Calculated properties

tetragonal Ba3Zr2O7 (I4/mmm) | HSE06 | calculated band gap 4.68 eV
cubic MgTiRuSi (F-43m) | r2SCAN | magnetization M 0.00 Bohr magnetons per atom
orthorhombic bismuth iron oxide (Pna21) | r2SCAN+U | shear modulus 43 GPa | Young's modulus 107 GPa
orthorhombic ScCoSi (Pnma) | r2SCAN | formation energy -0.78 eV per atom
trigonal Hf7C5Cl4 (P-3m1) | r2SCAN | D_calc 9.31 g/cm³ | decomposition energy ΔEd (compound minus competing phases) 6 meV atom⁻¹ | E_coh per atom 6.95 eV per atom | density of states at the Fermi level 0.15 per eV per atom
chalcopyrite MgSnSb2 | r2SCAN | calculated band gap 0.76 eV
tetragonal Y3S4(100) (I4/mmm) | r2SCAN | vacuum work function 3.00 eV
rhombohedral TiNb3O6 (R-3) | HSE06 | calculated Eg (direct) 1.53 eV
orthorhombic CdGeS (Imm2) | r2SCAN+rVV10 | atomic volume 24.2 Å³ per atom
YCu3 (Pmmn), no spin | r2SCAN | shear modulus 25.4 GPa | Young's modulus 69.8 GPa
orthorhombic oxygen difluoride(122) (Aea2) | r2SCAN+rVV10 | surface formation energy 0.09 J/m^2
monoclinic Cd4InGaAs2S4 (Cm) | r2SCAN | ε_elec from r2SCAN 7.15
Nb6AuIn (Pm-3) | r2SCAN | shear modulus 48 GPa | Young's modulus 131 GPa
cubic KSrTiTaO6 (F-43m) | a fit to the RPA's screening (on r2SCAN's bands) | screening wave vector 1.42 Å⁻¹
Y3C2 (P-3m1) | linear response in r2SCAN | electron-phonon coupling constant 0.17
triclinic Na3IrB (P1) | r2SCAN (remark: the magnetic order is undecided) | maximum on-site magnetic moment 0.12 μB | saturation magnetization 0.00 T | absolute spin polarisation at the Fermi level 5 % | energy gain of the FM state over the most stable alternative spin configuration 4 meV per magnetic atom
monoclinic magnesium dimolybdate (P21/c) | a calculation of effective masses (r2SCAN on HSE06's structure, without spin-orbit coupling) (remark: or more) | largest principal effective mass of holes 50 m0
rhombohedral Ga3AlO6 (R-3) | HSE06 | calculated band gap 5.28 eV; vs expt.: Al0.5Ga1.5O3 (alloy, monoclinic beta, C2/m): band gap 5.15 eV (film, XPS energy loss onset)
NiHf3Se6 (P63cm), (0001) surface, no spin | r2SCAN+rVV10 (remark: may be polar) | surface formation energy 0.27 J/m^2
Fe10Co3Si11 (P3) | r2SCAN | shear modulus 129 GPa | Young's modulus 324 GPa
cubic Ba2ZnMoO6 (Fm-3m), temperature: 900, bands: hse06, carriers: electrons, doping: 19 | AMSET without the carriers' screening of phonons (r2SCAN's bands fitted to HSE06's, with spin-orbit coupling) | n-type Seebeck coefficient S (10¹⁹ cm⁻³, 900 K, AMSET) -554 uV/K | peak n-type thermoelectric power factor S²σ at 900 K from AMSET 3.6 μW/(cm K²) | AMSET-calculated best-axis power factor (PF) at 900 K, maximized over electron concentration 3.6 μW/(cm K²) | AMSET n-type PF_best/PF_worst at 900 K and the optimal doping for the best axis 1.0 | zT_max (n-type, 900 K, assumed κ_lat) 0.29
Pu2C3-type diyttrium tricarbide | r2SCAN | D_calc 5.07 g/cm³ | decomposition energy ΔEd (compound minus competing phases) 70 meV atom⁻¹ | E_coh per atom 6.61 eV per atom | density of states at the Fermi level 0.24 per eV per atom; vs expt.: density 5.09 g/cm³ (Pu2C3 type, X-ray density; prepared at 70 kbar, 1300 C, X-ray diffraction)
monoclinic ZnAl2Zr7N11 (Cm), wavelength: 555, thickness: 200 | r2SCAN, from the optical spectrum | free-carrier plasma energy 2.15 eV
tetragonal strontium disilicide (P42/mmc) | r2SCAN | shear modulus 38 GPa | Young's modulus 93 GPa
orthorhombic PbV4O12(100) (Pbcn) | r2SCAN | surface formation energy 0.24 J/m^2
Zr5SnTe2 (I4/mcm) | anisotropic Eliashberg theory in r2SCAN | Tc within anisotropic Migdal-Eliashberg theory at the r2SCAN level 8.6 K
rhombohedral ZnGaPS (R3m), temperature: 300, grain: 20 | r2SCAN | κL along the highest-κ direction at 300 K (r2SCAN, BTE) 33.10 W/m-K | mean κ_lat at 300 K with no phonon–isotope scattering (r2SCAN phonon BTE) 32.67 W/m-K | four-phonon contribution to the total scattering rate of heat-carrying phonons at 300 K (BTE, r2SCAN) 10.7 % | thermal-conductivity-weighted median phonon mean free path at 300 K from r2SCAN BTE calculations 415.9 nm | lattice thermal conductivity κa at 300 K from r2SCAN BTE calculations 30.31 W/m-K | lattice thermal conductivity along the b axis at 300 K (BTE, r2SCAN) 30.31 W/m-K
orthorhombic TlHg2O3 (Pmmn) | PBEsol | formation energy -0.39 eV per atom
orthorhombic VMn2Co3Ge3 (Amm2) | phonons alone in PBEsol, with the spins held in order, at 300 K (remark: relaxed again to an a axis 8% shorter than its try's) | intrinsic (phonon-limited) resistivity ρ at 300 K 155.81 μΩ·cm | electron mean free path due to electron-phonon scattering at 300 K 2.2 nm
tetragonal MgZrN2(100) (I41/amd) | r2SCAN | surface formation energy 1.31 J/m^2
SrCdO2 (R-3m), temperature: 600, bands: hse06, carriers: holes, doping: 21 | phonons at Γ and the response to a field (r2SCAN) | total (electronic + ionic) dielectric constant passed to AMSET 17.1 | effective polar phonon energy 56 meV
trigonal La6AgIn3Te14 (P3) | r2SCAN | D_calc 6.31 g/cm³ | decomposition energy ΔEd (compound minus competing phases) 29 meV atom⁻¹ | E_coh per atom 4.03 eV per atom